Simulation summary

compound	symmetry	case	method	remark	formation energy [eV per atom]	experiment
AgNi2Sn	Pmm2	-	DFT-LDA	doubtful: it includes the strain energy of another functional's geometry	-0.02	-
GaSbBr	No. 164	-	DFT-LDA	doubtful: it includes the strain energy of another functional's geometry	-0.22	-
TaGe2Sb	R3m	-	GGA-PBEsol	-	0.18	-
ZnSnS2	Imma	-	rev-vdW-DF2	-	-0.39	-
platinum monosilicide	No. 186	-	r²SCAN	-	-0.42	PtSi (Pnma): formation enthalpy = -120 kJ/mol (298.15 K)
MgSnS2	P4/mmm	-	revPBE+D3(BJ)	-	-1.03	-
Al$_{6}$NiCoRu	No. 44	-	PET-OMat-S (machine-learned potential)	-	-0.35	-
Sn$_{2}$CaSrO$_{6}$	No. 123	-	TPSS	doubtful: it includes the strain energy of another functional's geometry	-2.27	-
HgCd$_{2}$Mg$_{2}$Te$_{5}$	No. 156	-	PET-OMat-S (machine-learned potential)	-	-0.57	-
Hf$_{2}$SrCaO$_{6}$	No. 38	-	GGA-PBEsol	doubtful: it includes the strain energy of another functional's geometry	-3.32	-
cadmium dichloride	No. 60	-	AM05	doubtful: it includes the strain energy of another functional's geometry	-1.00	CdCl2 (R-3m): formation enthalpy = -391.5 kJ/mol (298 K)
SnSi$_{3}$C$_{2}$Ge$_{2}$	No. 156	-	MACE-MPA-0 (machine-learned potential)	doubtful: it includes the strain energy of another functional's geometry	0.21	-
ZrSi2O6	C222	-	GGA-PBEsol	doubtful: it includes the strain energy of another functional's geometry	-2.91	-
SnPb$_{3}$Se$_{4}$	No. 123	-	GGA-PBEsol	-	-0.51	-
SnTiSi$_{2}$O$_{8}$	No. 143	-	GGA-PBE	-	-2.46	-
K$_{3}$B$_{2}$Ta$_{2}$NbO$_{12}$	No. 38	-	SevenNet-l3i5 (machine-learned potential)	-	-2.59	-
Cu$_{2}$SSe	No. 156	-	SevenNet-l3i5 (machine-learned potential)	-	-0.14	-
ordered In$_{0.5}$Ga$_{0.25}$Al$_{0.25}$P	P3m1	-	PBE+D3(BJ)	doubtful: it includes the strain energy of another functional's geometry	-0.29	-
tetramanganese nitride	No. 221	-	GGA-PBEsol	doubtful	-0.28	formation enthalpy = -30.5 kcal/mol (ε, 298 K)
Ni$_{2}$WTiSi$_{4}$	No. 10	-	r²SCAN	doubtful: it includes the strain energy of another functional's geometry	-0.31	-
MoHfLi$_{2}$O$_{4}$	No. 187	-	GGA-PBE	-	-2.14	-
Li2AgAl3O6	C2/m	-	GGA-PBE	-	-2.35	-
titanium orthosilicate	No. 216	-	GGA-PBEsol	doubtful: it includes the strain energy of another functional's geometry	-2.94	-
2H-zinc monosulfide	-	initial structure: wurtzite	r²SCAN	-	-0.98	ZnS (β, F-43m): formation enthalpy = -203 kJ/mol